Calculations on full-Heusler MnFe<sub>2</sub>Si(110) (t<sub>film</sub> = 7.8 Å) with PBEsol (remark: doubtful) yield a DOS within ~0.2 eV of E<sub>F</sub> of 0.983 states/eV per atom, a spin polarisation of the electronic states near the Fermi level of 47.84 % and a maximum site-projected spin moment of 2.692 Bohr magnetons.
With PBEsol, we obtain for a neutral rhodium self-interstitial (Rh<sub>i</sub>) in Rh<sub>2</sub>Bi (Fm-3m) (24-atom supercell, Rh-rich conditions) an energy of formation of -0.07 eV.
Calculations on HZO(001) (P2<sub>1</sub>/c) (t<sub>film</sub> = 10.8 Å) with PBE yield a valence band maximum below the vacuum level of 6.50 eV.
With PBEsol, we obtain for a cadmium-for-aluminum substitution (CdAl) (4-fold site) in RuCuAl<sub>4</sub> (R-3m) (sublattice concentration 1/16) a DOS within ~0.4 eV of E<sub>F</sub> of 0.403 states/eV per atom.
Calculations on the (10-11) surface of akimotoite (MgSiO3) (R-3) (11.7 Å film) with PBE+D3(BJ) yield a conduction band minimum below the vacuum level of 2.08 eV.
With SCAN, we obtain for Nb substituting for W in TaWSi4 (C2/m) (16.7% Nb) a DOS within ~0.4 eV of E<sub>F</sub> of 0.240 states/eV per atom.
With PBEsol, we obtain for Ta<sub>2</sub>TiC<sub>3</sub>(001) (Immm) (t<sub>film</sub> = 18.8 Å) a DOS within ~0.2 eV of E<sub>F</sub> of 0.332 states/eV per atom.
Calculations on a neutral germanium-on-tungsten antisite (GeW) (next to 1 Ge and 9 Si) in W<sub>3</sub>MoGeSi<sub>7</sub> (Pmm2) (24-atom supercell, referenced to the pure elements) with LAK (remark: doubtful: it includes the strain energy of another functional's geometry) yield an energy of formation of 6.31 eV.
Calculations on FeB-type hafnium monosilicide(001) (t<sub>film</sub> = 5.2 Å) with PBE yield a DOS within ~0.2 eV of E<sub>F</sub> of 0.927 states/eV per atom.
Calculations on BaMg<sub>2</sub>Pb<sub>2</sub> (P4/nmm) with PET-OMat-S (machine-learned potential) yield an enthalpy of formation of -0.38 eV atom⁻¹.
Calculations on a sheet of Sc2SeTeS with HSE06 (remark: doubtful) yield a conduction band minimum below the vacuum level of 4.70 eV.
With PW91+SOC, we obtain for tellurium(0001) (P3<sub>1</sub>21) (t<sub>film</sub> = 10.0 Å) a work function Φ of 4.56 eV. As measured, Te (P3121) has a work function of 4.8 eV (photoelectric).
With r2SCAN, we obtain for CoNiSi<sub>4</sub>(10-10) (R-3m) (t<sub>film</sub> = 4.4 Å) a calculated bandgap of 0.00 eV.
With PBE, we obtain for a hafnium-for-scandium substitution (HfSc) in scandium aluminate perovskite (Pnma) (Hf doping level: 12.5%) (remark: doubtful) a net spin magnetic moment per cell of 0.057 Bohr magnetons and a maximum site-projected spin moment of 0.137 Bohr magnetons.
With PBE+rVV10L, we obtain for alpha-quartz germanium dioxide(0001) (P3<sub>2</sub>21) (t<sub>film</sub> = 19.0 Å) a conduction band minimum below the vacuum level of 4.98 eV.
Calculations on CsLaNF (R3m) with PBE yield a lowest optical-branch frequency at the BZ center (negative for an imaginary mode) of 39.58 cm⁻¹.
With optB86b-vdW, we obtain for a 2D sheet of Hf<sub>3</sub>Se<sub>5</sub>S a valence band maximum below the vacuum level of 6.52 eV.
Calculations on ilmenite sodium antimonate(11-20) (t<sub>film</sub> = 8.0 Å) with PBEsol yield a γ<sub>surf</sub> of 1.09 J/m^2.
With r2SCAN, we obtain for calcium hydride(110) (Fm-3m) (t<sub>film</sub> = 22.8 Å) a valence band maximum below the vacuum level of 2.85 eV.
With PBE, we obtain for a neutral barium monovacancy (VBa) in Ba<sub>2</sub>PbTiO<sub>6</sub> (Cm) (supercell of 30 atoms) (remark: doubtful) a net spin magnetic moment per cell of 1.993 Bohr magnetons.
Calculations on trigonal selenium with PBE yield an a of 4.521 Å and a length of lattice vector c of 5.047 Å. As measured, it has a = 4.364, c = 4.959 Å (hexagonal, 299 K, X-ray diffraction).
Calculations on CrZn<sub>2</sub>Te<sub>3</sub> (Imm2) with PBE yield an a of 4.330 Å, a lattice constant b of 13.21 Å, a length of lattice vector c of 6.269 Å, a crystallographic density D<sub>x</sub> of 5.239 g/cc, a mean nearest-neighbour (NN) spacing of 2.678 Å and a shortest interatomic distance d<sub>min</sub> of 2.674 Å.
With PBE+SOC, we obtain for B1 cadmium sulfide(001) (t<sub>film</sub> = 5.4 Å) a calculated bandgap of 0.96 eV. As measured, bulk CdS (phase not stated) has a band gap of 2.4 eV (bulk crystal).
Calculations on a sheet of GeSb2Se2Te2 (R3m) (1 layer) with PBEsol (remark: doubtful) yield a conduction band minimum below the vacuum level of 4.14 eV.
Calculations on Cd<sub>5</sub>SSe<sub>2</sub>Te<sub>2</sub> (R3m) with Stillinger-Weber (force field) yield a cell volume per atom of 29.5 Å³/atom.
With r²SCAN+rVV10, we obtain for Ba2TiRuO6 (P4/mmm) (remark: doubtful) an enthalpy of formation of -2.84 eV atom⁻¹.
Calculations on an iodine-for-bromine substitution (IBr) (3-fold site) in cotunnite-type barium bromide (sublattice concentration 1/16) with r2SCAN yield an energy of substitution of 0.59 eV.
Calculations on hexagonal perovskite rubidium nickel chloride with PBE yield a cell volume per atom of 26.2 Å³/atom. When RbNiCl3 (P63/mmc) is measured, the volume is 24.74 Å³/atom (diffraction).
With rev-vdW-DF2, we obtain for Ge<sub>4</sub>OS<sub>3</sub> (Pm) an enthalpy of formation of -0.56 eV atom⁻¹.
Calculations on Ge<sub>6</sub>Se<sub>7</sub>S<sub>5</sub> (P1) with PBEsol+D3(BJ) yield a calculated bandgap of 1.68 eV.
Calculations on NbMoSSe<sub>3</sub> (P3m1) with rev-vdW-DF2 (remark: doubtful) yield a DOS within ~0.4 eV of E<sub>F</sub> of 0.377 states/eV per atom.
Calculations on a (10-10) film of CdTe (about 12 Å thick) with revTPSS yield a conduction band minimum below the vacuum level of 3.83 eV.